Relaxed structures from a DFT study of H on Te's site in Sb2Te3 (R-3m)

They can include metastable forms and reference structures, such as a clean host or a free molecule. Learned potentials proposed many of the starting structures, and made any amorphous part.

A periodic cell (HSb20Te29, charge +1), relaxed in r2SCAN+rVV10:
50
Lattice="10.7161 -3.7122 0 -4.2864 2.4748 -10.3073 0 14.8487 0" pbc="T T T"
Te -4.241 2.46 -10.283
Te -0.005 2.482 -10.255
Te 4.293 2.454 -10.304
Sb 4.286 4.853 -8.386
Sb -2.161 8.674 -8.394
Sb 0.029 12.43 -8.362
Sb 4.297 12.41 -8.413
Sb -2.173 16.164 -8.39
Sb 2.108 1.221 -8.325
Sb 6.403 1.247 -8.329
Sb -0.044 4.92 -8.28
Sb 6.373 8.645 -8.255
Sb 2.105 8.728 -8.216
Te 6.421 3.747 -6.661
Te 6.415 11.148 -6.706
Te -2.155 11.16 -6.673
Te 4.309 -0.03 -6.623
Te -2.192 3.716 -6.599
Te 2.139 3.715 -6.63
Te 4.247 7.421 -6.626
Te -0.037 7.46 -6.609
Te 2.125 11.167 -6.632
Te 0.008 14.833 -6.636
Te 2.105 6.152 -3.75
Te 8.563 9.868 -3.759
Te 0.04 2.461 -3.735
Te 4.311 2.5 -3.679
Te 8.555 2.474 -3.69
Te 6.418 6.223 -3.725
Te -0.005 9.915 -3.737
Te 4.273 9.927 -3.68
Te 2.139 13.599 -3.693
H 7.351 -1.817 -3.368
Sb 8.542 -2.467 -2.232
Sb 8.55 5.024 -2.087
Sb 2.126 1.253 -1.995
Sb 4.21 5.024 -2.026
Sb 2.091 8.628 -2.038
Sb 6.387 8.694 -1.951
Sb -0.09 12.402 -2.001
Sb 6.378 1.485 -1.874
Sb -0.05 4.976 -1.943
Sb 4.092 12.294 -1.923
Te 6.417 3.705 -0.083
Te 4.28 7.429 -0.057
Te 8.569 7.432 -0.058
Te 2.158 11.145 -0.094
Te 2.144 3.716 -0.019
Te 0.003 7.445 -0.05
Te 6.447 11.153 -0.03

A periodic cell (HSb20Te29, charge -1), relaxed in r2SCAN+rVV10:
50
Lattice="10.7161 -3.7122 0 -4.2864 2.4748 -10.3073 0 14.8487 0" pbc="T T T"
Te 0.018 9.913 -10.305
Te 2.162 13.575 -10.289
Te 2.139 6.273 -10.205
Sb -2.157 16.163 -8.495
Sb 4.319 4.958 -8.4
Sb 2.201 8.611 -8.352
Sb 6.539 8.699 -8.432
Sb 2.109 1.236 -8.296
Sb 6.387 1.212 -8.301
Sb 0.02 4.925 -8.297
Sb -2.112 8.617 -8.338
Sb 4.276 12.324 -8.276
Sb 0.027 12.377 -8.271
Te 4.334 7.426 -6.674
Te 6.475 11.159 -6.715
Te 4.3 -0.017 -6.565
Te -2.211 3.693 -6.61
Te 2.123 3.727 -6.635
Te 6.429 3.721 -6.648
Te 0.013 7.434 -6.615
Te -2.155 11.143 -6.648
Te 2.148 11.183 -6.567
Te -0.054 14.894 -6.645
Te -0.058 2.404 -3.655
Te 8.608 2.445 -3.718
Te 4.274 2.495 -3.714
Te 2.159 6.144 -3.66
Te 6.455 6.16 -3.683
Te 0.043 9.858 -3.693
Te 4.37 9.869 -3.69
Te 8.623 9.855 -3.657
Te 2.259 13.541 -3.699
H 6.354 -0.077 -3.203
Sb 8.366 -2.538 -2.101
Sb 6.4 1.291 -2.119
Sb 4.564 12.267 -2.107
Sb 2.112 1.15 -2.001
Sb 4.265 4.943 -1.953
Sb 8.593 4.929 -2.024
Sb 2.184 8.612 -1.982
Sb 6.476 8.621 -1.952
Sb 0.093 12.335 -1.988
Sb -0.038 4.863 -1.916
Te 10.67 11.135 -0.064
Te 2.254 11.159 -0.051
Te 4.337 -0.002 -0.01
Te 8.537 -0.027 -0.015
Te 2.134 3.683 -0.019
Te 0.02 7.404 -0.01
Te 8.609 7.419 -0.004
